Simulation summary

LaNi$_{2}$Ru$_{3}$ (P6/mmm, #191) was studied in r2SCAN, where its E$_{form}$ equals -0.03 eV/atom.

Within r2SCAN+rVV10, the BeCa$_{2}$Sb$_{2}$ (100) surface (I$\bar{4}$2d, #122) is found to have an IP of 3.94 eV.

The (010) surface of ZnTiN2 (Cc) was studied in r2SCAN+rVV10, where its surface energy γ equals 1.81 J/m².

Within r2SCAN, CsO$_{5}$PdRbTe (Pmmn, #59) (remark: with spin-orbit coupling) is found to have a decomposition energy (negative if stable) of 41 meV/atom.

Within optB86b-vdW, F$_{35}$Li$_{6}$Nb$_{5}$OW (P1, #1) is found to have an E$_{form}$ of -3.15 eV/atom.

Within r2SCAN, Hf6Rh7Al16 (Fm-3m) is found to have an E$_{form}$ of -0.86 eV/atom.

Se$_{4}$SrY$_{2}$ (Pnma, #62) was studied in HSE06, where its computed electronic band gap equals 2.21 eV.

HfMo6S14Cl12 (P-3m1) was studied in HSE06, where its computed minimum vertical gap between the valence and conduction bands equals 2.91 eV.

As$_{4}$Fe$_{4}$LiMg (P4mm, #99) was studied in r2SCAN, where its E$_{form}$ equals -0.22 eV/atom.

Within HSE06, pre-perovskite PbTiO3 (I4/m) is found to have an atomic volume of 14.8 Å³/atom. In experiments on it, the volume is 14.65 Å³/atom (293 K, diffraction).

CuS (R-3m) was studied in r2SCAN, where its atomic volume equals 17.1 Å³/atom. In the lab, CuS (P63/mmc) shows a volume of 17.01 Å³/atom (diffraction).

IrMoPt$_{2}$ (I4/mmm, #139) was studied in r2SCAN, where its atomic volume equals 14.9 Å³/atom.

Al$_{4}$Fe$_{13}$Si$_{9}$ (P4/m, #83) was studied in r2SCAN, where its atomic volume equals 10.5 Å³/atom.

the H$_{3}$NiYb (110) surface (Pm$\bar{3}$m, #221) was studied in RPBE, where its H adsorption energy (RPBE) equals -0.46 eV.

Within r2SCAN, the AlGd (001) surface (Pbcm, #57) is found to have a vacuum work function of 3.66 eV.

Within r2SCAN+rVV10, RbSbSn (P6$_{3}$mc, #186) is found to have an E$_{form}$ of -0.43 eV/atom.

the CuTe (001) surface (P4/nmm, #129) was studied in RPBE, where its CO adsorption energy using the revised PBE functional of Hammer, Hansen and Nørskov equals -0.02 eV, its COOH adsorption energy using the revised PBE functional of Hammer, Hansen and Nørskov equals 0.82 eV and its RPBE adsorption energy difference (CO minus COOH) equals -0.84 eV.

Within r2SCAN, Ni$_{6}$Sb$_{2}$Zn$_{5}$ (R$\bar{3}$m, #166) is found to have a density of 8.12 g/cm^3, a cohesive energy of 3.32 eV/atom and a D(E$_{F}$) of 0.424 per eV per atom.

Within r2SCAN, the (110) surface of YRhGeO5 (Pbam) (remark: may be polar) is found to have a surface energy γ of 1.66 J/m².

TaO2F (P-6m2) was studied in r2SCAN, where its net spin moment equals 0.00 μ_B/atom.

Within r2SCAN, RbNaCu2O4 (Pnma) is found to have an E$_{form}$ of -1.11 eV/atom.

Within r2SCAN, La2RhO4 (Cmce) is found to have a density of 7.22 g/cm^3 and a cohesive energy of 6.22 eV/atom.

La$_{2}$O$_{7}$Pb$_{2}$ (Fd$\bar{3}$m, #227) was studied in r2SCAN+rVV10, where its E$_{form}$ equals -2.38 eV/atom.

cubic BaO$_{3}$Sn was studied in DD-r2SCANH with spin-orbit coupling, where its energy by which the lowest direct gap exceeds the band gap with the DD-r2SCANH functional equals 0.38 eV.